DFT results

DFT (r2SCAN) run on SrPtAgGe2 (#119) (remark: without LO-TO splitting) finished: highest optical phonon frequency at Γ = 201 1/cm
DFT-PBEsol run on HgSbP (P3m1) (remark: without LO-TO splitting) finished: highest optical phonon frequency at Γ = 257 1/cm
GFN1-xTB (tight binding) run on Pb3ZnSe3Te (#160), in the unit cell of Pb3CdSe3Te (remark: without LO-TO splitting) finished: highest optical phonon frequency at Γ = 177 1/cm
DFT-PBEsol run on ZnS2 (#205) (remark: without LO-TO splitting) finished: highest optical phonon frequency at Γ = 490 1/cm
DFT-PBEsol run on tetragonal CsN3 (#140) (remark: without LO-TO splitting) finished: highest optical phonon frequency at Γ = 2082 1/cm; vs experiment: highest zone-centre phonon 2022 cm⁻¹ (azide antisymmetric stretch (nu3), infrared active)
DFT-PBEsol run on MgSnPAs (#24) (remark: without LO-TO splitting) finished: highest optical phonon frequency at Γ = 337 1/cm
DFT (r2SCAN) run on CdAs2 (Pna21) (remark: without LO-TO splitting) finished: highest optical phonon frequency at Γ = 263 1/cm
PET-OMat-S (machine-learned potential) run on BeHgZn2Te4 (#82) (remark: without LO-TO splitting) finished: highest optical phonon frequency at Γ = 406 1/cm
DFT-PBEsol run on rhombohedral BaTiO3 (R3m) (remark: without LO-TO splitting) finished: highest optical phonon frequency at Γ = 512 1/cm; vs experiment: highest zone-centre phonon 522 cm⁻¹ (single crystal, Raman scattering)
DFT (r2SCAN) run on AgBiOTe (#67), at 1.5 GPa (remark: without LO-TO splitting) finished: highest optical phonon frequency at Γ = 390 1/cm
DFT-PBEsol run on Al2STe2 (#44) (remark: without LO-TO splitting) finished: highest optical phonon frequency at Γ = 461 1/cm
DFT (r2SCAN) run on Sc2YN3 (#71) (remark: without LO-TO splitting) finished: highest optical phonon frequency at Γ = 556 1/cm